Formula & Space group & observed & Functional & Cell volume per atom [Å³ per atom] \\
\hline
YScTe$_2$Se$_2$ & C2/c & - & r²SCAN & 28.0 \\
GaAlH$_4$S$_2$BrCl$_5$ & P1 & - & r²SCAN+rVV10 & 21.1 \\
TiSnF$_6$ & C2 & - & r²SCAN & 14.8 \\
NbNiIr & Pnma & - & r²SCAN & 14.3 \\
MgCu2HgSn2 & P-4m2 & - & r²SCAN & 20.3 \\
TiTaO4 & Pmn21 & - & r²SCAN & 11.3 \\
Ca$_3$La$_4$Si$_4$S$_5$ & R$\bar{3}$m & - & r²SCAN & 23.3 \\
WMoSe2S2 & P-6m2 & - & r²SCAN+rVV10 & 19.4 \\
Nd3Ni2TaO9 & P21/c & - & r²SCAN & 12.2 \\
NbTcS4 & Pmma & - & HSE06+D3 & 17.0 \\
Mg$_2$HgS$_3$ & Fdd2 & - & r²SCAN & 23.7 \\
LuBiSe2 & R-3m & - & r²SCAN+rVV10 & 29.3 \\
AgSi$_2$As$_3$ & Cmc2$_1$ & - & HSE06+D3 & 21.3 \\
La$_3$YNi$_2$Ti$_2$O$_{12}$ & P$\bar{1}$ & - & r²SCAN & 11.9 \\
K$_6$MgBr$_6$Cl$_2$ & Fm$\bar{3}$m & - & r²SCAN & 35.4 \\
Zn5Te4Se & P3m1 & - & HSE06+D3 & 26.5 \\
RbCuHfTe$_3$ & Cmcm & - & r²SCAN+rVV10 & 29.9 \\
Li2CaNb4O8 & P2/m & - & r²SCAN & 10.9 \\
Sc$_2$SeS$_2$ & Immm & - & r²SCAN & 22.8 \\
ZnInSbTe & Cc & - & r²SCAN+rVV10 & 31.4 \\
Ba$_3$Ga$_3$N$_5$ & C2/c & volume = 17.38 Å³/atom (293 K, diffraction) & HSE & 17.3 \\
Tb$_5$S$_7$ & C2/m & - & r²SCAN+rVV10 & 22.8 \\
Fe2RuBe2Si3 & P4/mmm & - & r²SCAN & 10.3 \\
rhombohedral Y2AsBr2 & #166 & - & vdW-DF3-opt2 & 27.4 \\
Cu$_3$Sn$_2$Si$_3$P$_6$ & I$\bar{4}$3m & - & r²SCAN & 18.0 \\
CoCuAl$_3$ & P4/nmm & - & r²SCAN & 13.9 \\
HfBeB & P$\bar{6}$m2 & - & r²SCAN+rVV10 & 11.2 \\
CaZn2 & P63/mmc & - & r²SCAN & 19.4 \\
Sc7Se3S5 & R3m & - & revTPSS & 19.4 \\
AgZn$_2$AlSe$_4$ & I$\bar{4}$2m & - & HSE & 23.9 \\
Cs$_3$K$_7$Zn$_4$Sn$_4$Te$_{17}$ & R3m & - & r²SCAN+rVV10 & 39.8 \\
Mg$_2$InB$_2$ & R$\bar{3}$m & - & r²SCAN & 14.4 \\